1. monoclinic FrRbKH3 in C2/m, No. 12: DFT-HSE06 calculated band gap 3.3 eV
2. monoclinic ScFePt2 in C2/m, No. 12: HISS near-Fermi-level density of states (DOS, window half-width ≈ 0.4 eV) 0.238 states/eV per atom, spin polarization ratio near the Fermi energy -30.78 %, largest single-site spin moment (m_max) 3.461 μB
3. hexagonal Ca2Cu2SiGe in P-6m2, No. 187: vdW-DF-cx (remark: doubtful: it relaxed to a cell whose proportions differ from the given one's by over 8%) formation enthalpy -0.4 eV atom⁻¹
4. trigonal sulphur in P3221, No. 154: PET-OMat-S+D3(BJ) (machine-learned potential) (remark: doubtful: it relaxed to a cell whose proportions differ from the given one's by over 8%) volume per atom 23 A^3/atom [expt.: S (Fddd): volume 25.52 Å³/atom (diffraction)]
5. orthorhombic MgVO3 in Cmcm, No. 63, under uniaxial strain of -3% in the [001] direction, other dimensions fixed: HISS (remark: without LO-TO splitting) highest Γ-point phonon frequency 1062 cm^-1
6. tetragonal Ca2Au in I4/mmm, No. 139: TM calculated band gap 0.0 eV
7. GaIn2AlN4 in Cmmm: DFT-PBEsol volume per atom 11 A^3/atom
8. orthorhombic Rb3CuI2 in Immm, No. 71, +1.5% equibiaxial strain in (001): DFT-r2SCAN lowest zone-centre optic mode frequency (negative when imaginary) 35.81 cm^-1
9. pseudobrookite-type aluminium titanate, uniaxial strain ∥ [001]: -1%: HISS calculated direct band gap 5.779 eV
10. Ca4PAsO in I4mm: mBEEF volume per atom 23 A^3/atom
11. cubic ordered BaTe0.75S0.25 in Pm-3m, No. 221: DFT-r2SCAN highest zone-center phonon frequency of the computed cell 116.3 cm^-1, mixing energy relative to BaTe and BaS in the Fm-3m structure 62.92 meV/atom
12. Mg3Pt2In in P4/mmm: DFT-PBEsol lowest zone-centre optic mode frequency (negative when imaginary) 52.24 cm^-1
13. tetragonal NaSbTe2 in P4mm, No. 99: DFT-PBEsol formation enthalpy -0.4 eV atom⁻¹
14. trigonal TaNbMo2C2 in P3m1, No. 156: TPSS near-Fermi-level density of states (DOS, window half-width ≈ 0.2 eV) 0.365 states/eV per atom
15. orthorhombic ordered Si0.5Ge0.5 in Pmma, No. 51: DFT-PBEsol VRH shear modulus G 56.26 GPa, Hill-averaged Young's modulus 137.1 GPa, E − EZB -4.31 meV/atom, Voigt-Reuss-Hill Poisson ratio ν_VRH 0.218, empirical Vickers hardness estimate 8.495 GPa
16. tetragonal CaCuGeSi2 in I4mm, No. 107: DFT-PBEsol (remark: without LO-TO splitting) highest Γ-point phonon frequency 315 cm^-1
17. hexagonal Ni6InSb in P-6m2, No. 187, in the Pd6InSb lattice: DFT-r2SCAN average distance from each atom to its closest neighbor 2.645 Å, mean bond length between the Ni site and its 12 nearest neighbours 2.819 Å
18. orthorhombic ordered Mo0.5W0.5N2 in Pmm2, No. 25: DFT-PBEsol volume per atom 9 A^3/atom
19. orthorhombic molybdenum monoboride, +1.2% equibiaxial strain in (100): MACE-MPA-0 (machine-learned potential) (remark: without LO-TO splitting) highest Γ-point phonon frequency 645 cm^-1
20. cubic Co7Ge in Fm-3m, No. 225: MS-B86bl magnetic moment per atom 1.4 Bohr magnetons per atom
21. trigonal CsGeSbI6 in P312, No. 149, at a pressure of 4 GPa: DFT-r2SCAN volume per atom 40 A^3/atom
22. orthorhombic LaCeIr2Ga6 in Amm2, No. 38, under biaxial strain of +2% in the (001) plane, other dimensions fixed: SOGGA calculated band gap 0.0 eV
23. MnFe2 in Cmcm, +1.2% biaxial strain in the (100) plane: PET-OMat-S (machine-learned potential) ΔE vs. the undeformed cell 3.396 meV/atom, mean in-plane stress (negative in compression) 3.907 GPa
24. DyIrSi3 in I4mm: PBEsol+U volume per atom 17 A^3/atom